formula	symmetry	system	measured	functional	remark	result
Zn<sub>4</sub>Hg<sub>4</sub>S<sub>7</sub>Se	P3m1	under uniaxial strain of -3% in the [0001] direction	-	PW91	-	calculated band gap 0.2 eV
CoCl<sub>2</sub>	-	freestanding sheet	-	PET-OMat-S (machine-learned potential)	-	mean 2D Young's modulus 32.54 N/m
In<sub>2</sub>Cu<sub>3</sub>Ag	Amm2	(001) biaxial strain, ε = +2.4%	-	MACE-MPA-0 (machine-learned potential)	-	energy relative to the unstrained structure 4.483 meV atom⁻¹; ⟨σ<sub>∥</sub>⟩ (tension positive) 1.800 GPa
ordered InP<sub>0.5</sub>As<sub>0.5</sub>	P-4m2	(001) biaxial strain, ε = +1.5%	-	GFN1-xTB (tight binding)	-	energy relative to the unstrained structure 2.248 meV atom⁻¹; ⟨σ<sub>∥</sub>⟩ (tension positive) 0.884 GPa
InP	R-3m	-	InP (F-43m): shear modulus 34.3 GPa (isotropic average of measured elastic constants), Young's modulus 89 GPa	GFN1-xTB (tight binding)	-	arithmetic mean of the Voigt and Reuss shear moduli 20.27 GPa; E<sub>Hill</sub> 53.58 GPa; second-order elastic constant C<sub>11</sub> 66.94 GPa; second-order elastic constant C<sub>12</sub> 30.31 GPa; second-order elastic constant C<sub>13</sub> 37.45 GPa; second-order elastic constant C<sub>33</sub> 131.0 GPa
cassiterite (SnO<sub>2</sub>)	-	+2% axial strain along [001] at fixed cross-section	-	GGA-PBEsol	-	energy relative to the unstrained structure 5.508 meV atom⁻¹; σ (uniaxial, tension positive) 7.516 GPa
Co2PtPd	Pmmm	-	-	EAM (force field)	-	volume 13 Å³/atom
ordered Hf<sub>0.25</sub>Ti<sub>0.75</sub>Si	Pm	Pm ordering, 30% unlike pairs	-	PW91	-	density of states N(E) averaged over approximately E<sub>F</sub> ± 0.4 eV 0.381 states/eV per atom
HfGe<sub>2</sub>TiO<sub>8</sub>	Pmm2	-	-	optB88-vdW	doubtful	hole effective mass (harmonic mean over directions) 4.024 m₀
wurtzite InSb	P6<sub>3</sub>mc	+2.25% shear deformation between [0001] and [11-20]	-	PBE+D3(BJ)	-	lowest optical phonon frequency at Γ (imaginary shown as negative) 21.39 cm^-1
FeNiO3	R-3	-	-	GGA-PBE	-	net magnetic moment μ 0.0 Bohr magnetons per atom
Mo<sub>2</sub>Ti<sub>2</sub>CN	I-4m2	under an applied pressure of 3 GPa	-	r²SCAN	-	density of states N(E) averaged over approximately E<sub>F</sub> ± 0.2 eV 0.803 states/eV per atom
ordered Ga<sub>0.125</sub>Al<sub>0.875</sub>P	R3m	(11-20) biaxial strain, ε = +2%	-	GGA-PBEsol	-	hole effective mass (harmonic mean over directions) 0.352 m₀; energy relative to the unstrained structure 8.758 meV atom⁻¹; ⟨σ<sub>∥</sub>⟩ (tension positive) 3.419 GPa
CrTiCSi	R3m	-	-	PET-OMat-S (machine-learned potential)	-	second-order elastic constant C<sub>44</sub> 13.75 GPa; Poisson's ratio (Voigt–Reuss–Hill average) 0.409; polycrystalline longitudinal sound velocity 6.448 km/s; v<sub>t</sub> (polycrystal) 2.533 km/s; θ<sub>D</sub>^el 374.0 K
SnO	-	sheet, +4.8% uniaxial strain along a shortest lattice vector, other dimensions held	-	r²SCAN	-	effective mass of electrons 0.44 m₀
InAg<sub>3</sub>	Cmmm	-	-	DFT-LDA	doubtful: it includes the strain energy of another functional's geometry	E − E(P-6m2) 50.29 meV atom⁻¹
In<sub>2</sub>Ca<sub>2</sub>O<sub>5</sub>	Pmm2	-	-	GGA-PBEsol	-	formation energy -2.1 eV atom⁻¹
GeSi<sub>2</sub>N<sub>4</sub>	Imma	(001) plane strained biaxially by +1.6%, remaining dimensions unchanged	-	GGA-PBEsol	-	effective mass of electrons 0.32 m₀
TaMoN2Br2	P-6m2	-	-	PBE+D3(BJ)	-	formation energy -0.1 eV atom⁻¹
SnMnAg<sub>2</sub>S<sub>4</sub>	I-42m	-	-	GGA-PBE	doubtful	density of states N(E) averaged over approximately E<sub>F</sub> ± 0.2 eV 0.074 states/eV per atom; spin polarization near E<sub>F</sub> 19.87 %
TiSiC<sub>2</sub>	R3m	-	-	GGA-PBE	without LO-TO splitting	maximum zone-center phonon frequency (no LO-TO splitting) 741 cm^-1
Al<sub>3</sub>InSc<sub>2</sub>N<sub>6</sub>	C2/m	-	-	GGA-PBE	-	hole effective mass (harmonic mean over directions) 0.456 m₀
Sn<sub>4</sub>Pt	Ccce	-	-	GGA-PBE	-	formation energy -0.3 eV atom⁻¹
PbBi2TiO6	R3	+1% biaxial strain in the (0001) plane	-	r²SCAN	doubtful	effective mass of electrons 0.84 m₀